Simulation summary

| Formula | Symmetry | System | Functional | Remark | Result | measured |
|---|---|---|---|---|---|---|
| Si2GeN4 | P2_1/m | +2.4% biaxial strain parallel to (100), zero out-of-plane strain | PET-OMat-S (machine-learned potential) | - | E(ε) − E(0) 19.97 meV per atom; average in-plane normal stress (+ tensile, − compressive) 11.22 GPa | - |
| CsKGe2Cl6 | P4/mmm | at p = 3 GPa | MACE-MPA-0 (machine-learned potential) | - | mean atomic volume 27.3 A^3/atom | - |
| VNiSi | F-43m | - | PBE | without LO-TO splitting | top zone-centre optical mode 322 cm^-1 | - |
| titanium dioxide | P4_2/nmc | - | HSE06 | - | calculated direct band gap 3.961 eV | TiO2 (anatase, I41/amd): smallest direct gap = 3.5 eV |
| TaNbC | P3m1 | - | PBEsol | doubtful | mean magnitude of the group velocity on the Fermi surface 3.071 10⁵ m/s | - |
| In4Te2SeS | P3m1 | - | PBE+D3(BJ) | - | mean atomic volume 31.6 A^3/atom | - |
| Zr2CN | C2/c | - | PBEsol | - | mean atomic volume 12.4 A^3/atom | - |
| InSbPAs | Pmm2 | - | MACE-MPA-0 (machine-learned potential) | without LO-TO splitting | top zone-centre optical mode 158 cm^-1 | - |
| TiTaN2 | P3m1 | - | PBEsol | - | calculated density 8.646 g/cm³; nearest-neighbor distance averaged over all atoms 1.964 Å; a-axis lattice constant 3.160 Å; cell parameter along the c axis 5.703 Å; mean distance between the tantalum site and the 4 closest atoms 2.072 Å | - |
| sodium oxide | Pn-3m | using the Ag2O cell parameters | PBEsol0 | - | calculated direct band gap 2.738 eV | - |
| Ba2SrZr3O9 | Pmm2 | - | PBE | - | me* 0.52 m0 | - |
| Ba4HfZrNb2O12 | P4/mmm | - | r²SCAN | doubtful: it includes the strain energy of another functional's geometry | formation energy per atom -3.35 eV atom⁻¹ | - |
| MgZnIn4O8 | F-43m | using the ZnCdIn4O8 cell parameters | PBE | - | nearest-neighbor distance averaged over all atoms 2.135 Å; mean distance between the magnesium site and the 4 closest atoms 2.099 Å | - |
| Ta2Nb4CN2 | C2 | -0.5% uniaxial strain along [001] | r²SCAN | - | mean atomic volume 13.5 A^3/atom | - |
| Sr2ScNbO6 | Amm2 | -3% biaxial strain in the (010) plane | PBEsol | - | a-axis lattice constant 7.822 Å; b-axis lattice constant 5.850 Å; cell parameter along the c axis 5.575 Å; calculated density 5.326 g/cm³; nearest-neighbor distance averaged over all atoms 2.070 Å; d_min(O–first shell) 1.892 Å | - |
| Hf2GeSiO8 | C2/m | - | PBE | - | formation energy per atom -2.72 eV atom⁻¹ | - |
| PtCu6 | R-3m | -2% biaxial strain in the (0001) plane | EAM (force field) | - | E(ε) − E(0) 8.638 meV per atom; average in-plane normal stress (+ tensile, − compressive) -6.113 GPa | - |
| 2H-WSSe | - | - | r²SCAN | - | calculated E_gap 0.93 eV | WSSe (P3m1): optical gap = 1.9 eV (film, 1 layer, 0 K, photoluminescence) |
| Mg2HfZrO6 | I4/m | - | SevenNet-0 (machine-learned potential) | without LO-TO splitting | top zone-centre optical mode 895 cm^-1 | - |
| CsK3 | Fm-3m | - | PW91 | without LO-TO splitting | top zone-centre optical mode 63 cm^-1 | - |
| cubic perovskite strontium hafnate | - | - | LDA | - | mean atomic volume 13.4 A^3/atom | - |
| D022 NbAl3 | I4/mmm | - | SevenNet-0 (machine-learned potential) | - | softest optical mode frequency at q = 0 (negative if unstable) 122.8 cm^-1 | - |
| Sc3InN4 | Pm-3m | - | PBE+rVV10L | - | mean atomic volume 11.8 A^3/atom | - |
| SnGe9Si6 | P3m1 | - | GFN1-xTB (tight binding) | - | compression modulus 73 GPa | - |
| Si2CGe | Cm | ε_biax = +1.2% in the (010) plane | PBEsol | - | distance from carbon to the furthest atom in its first coordination sphere 2.126 Å; strain along the (010) plane normal -1.970 % | - |
| W2MoS3Se3 | Cm | ε_biax = -1.5% in the (001) plane | PBE+D3(BJ) | - | a-axis lattice constant 16.46 Å; b-axis lattice constant 3.169 Å; cell parameter along the c axis 6.543 Å; calculated density 8.062 g/cm³; nearest-neighbor distance averaged over all atoms 2.438 Å; d_min(S–first shell) 2.396 Å | - |
| Hf2Nb2CN3 | Pm | +1.5% biaxial strain in the (001) plane | LDA | - | near-Fermi-level density of states (DOS, window half-width ≈ 0.2 eV) 0.286 states/eV per atom | - |
| CdMn2ZnTe4 | Cm | ε_biax = -2% in the (001) plane | PBEsol | - | maximum local spin moment 4.228 μ_B; E(ε) − E(0) 4.437 meV per atom; average in-plane normal stress (+ tensile, − compressive) -1.102 GPa | - |
| Ni3Sn4 | C2/m | ε_biax = +1.5% in the (001) plane | PBE | - | mean atomic volume 18.7 A^3/atom | unstrained Ni3Sn4 (C2/m): volume = 17.86 Å³/atom (diffraction) |
| ScInO3 | R3c | - | r2SCAN+D3(BJ)-ATM | without LO-TO splitting | top zone-centre optical mode 643 cm^-1 | - |
| Zn2SnGeN4 | Pc | under uniaxial strain of +1.5% in the [001] direction, other dimensions fixed | PBE | - | nearest-neighbor distance averaged over all atoms 1.977 Å; d_min(N–first shell) 1.887 Å; distance from nitrogen to the furthest atom in its first coordination sphere 2.143 Å | - |
| SnSi3Ge4 | Pmm2 | ε_biax = +2% in the (001) plane | PET-OMat-S (machine-learned potential) | without LO-TO splitting | top zone-centre optical mode 376 cm^-1 | - |